Simulation summary

1. Mg3V2O5 (magnesium vanadium oxide) [#12]: r2SCAN+U compression modulus 174 GPa
2. Gd3Si6N11 [#100]: DFT-r2SCAN (remark: the magnetic order is undecided) max. atomic moment 6.92 μB, magnetisation μ0M 0.34 T, energy of the lowest non-ferromagnetic order relative to the ferromagnetic state -1 meV per magnetic atom
3. CsSc2S3 [P-3m1], (01-12) surface: r2SCAN+rVV10 specific surface energy 0.5 J/m2
4. Y2Sn3Te6 (yttrium tin telluride) [#12]: the study of doping limits (r2SCAN+rVV10, against HSE06's band edges) p-type doping limit above the VBM -0.27 eV, n-type Fermi-level limit below EC 1.23 eV, doping limit (lesser of n-type and p-type) -0.27 eV
5. Bi2Sn12HgIr11Ni2 [#166]: DFT-r2SCAN theoretical band gap Eg 0.0 eV
6. MnPt5 intermetallic [#65]: DFT-r2SCAN magnetic moment per atom 0.9 μB/atom
7. NiGa2O4 (nickel gallium oxide) [#91]: DFT-HSE06 theoretical band gap Eg 3.3 eV; vs experiment: NiGa2O4 (alloy, Fd-3m): band gap = 3.8 eV (film, spectroscopic ellipsometry)
8. K2PbTi2O6 [I4/mmm]: r2SCAN+rVV10 magnetic moment per atom 0.0 μB/atom
9. AgCu4I5 (silver copper iodide) [#82], (211) surface plane: DFT-r2SCAN specific surface energy 0.2 J/m2
10. AlGaCdSiP4 [#82]: DFT-r2SCAN theoretical smallest valence-to-conduction band separation at the same k-point 1.55 eV, theoretical band gap with SOC 1.49 eV
11. full-Heusler SnHfPd2, (211) surface plane: DFT-PBEsol specific surface energy 1.6 J/m2
12. La3RuIr2In3 [P-62m]: DFT-r2SCAN shear modulus of elasticity 25 GPa, modulus of elasticity 70 GPa
13. chalcopyrite copper aluminium disulphide [#122]: r2SCAN, without spin-orbit coupling, over all directions CBM effective mass 0.41 m0; vs experiment: electron mass = 0.12 m_e (single crystal, exciton reflectivity analysis)
14. SrSnAs2 [C2/c]: r2SCAN+rVV10 shear modulus of elasticity 22 GPa, modulus of elasticity 57 GPa
15. Sc37Si30S7 [#12]: DFT-r2SCAN density 3.24 g/cc, ΔE vs. competing phases 55 meV per atom, cohesive energy 5.24 eV atom⁻¹, Fermi-level density of states 0.49 per eV per atom
16. Ti4NbOs intermetallic [#12], (10-1) surface plane: DFT-r2SCAN specific surface energy 2.1 J/m2
17. SrNiBN [P4/nmm]: r2SCAN+rVV10 density 5.46 g/cc, ΔE vs. competing phases 21 meV per atom, cohesive energy 5.36 eV atom⁻¹, Fermi-level density of states 0.09 per eV per atom
18. YbSbSe3 [P21/c]: r2SCAN+D4 volume per atom 24 Å³/atom
19. CaSi4O9 [P-1], (100) surface: DFT-r2SCAN ionisation energy 5.4 eV
20. AgCu6O8 (silver copper oxide) [#31]: DFT-r2SCAN (remark: the magnetic order is undecided) magnetic moment per atom 0.0 μB/atom
21. GaAl4N5 [R3m], (01-12) surface: r2SCAN+rVV10 (remark: may be polar) specific surface energy 3.3 J/m2
22. Pt4InSb3 (platinum indium antimonide) [#194]: revTPSS volume per atom 21 Å³/atom
23. Mn12AgSe12At [#1]: DFT-HSE06 formation energy from the elements -1.0 eV atom⁻¹
24. CH2BPS [#156]: r2SCAN+rVV10 volume per atom 12 Å³/atom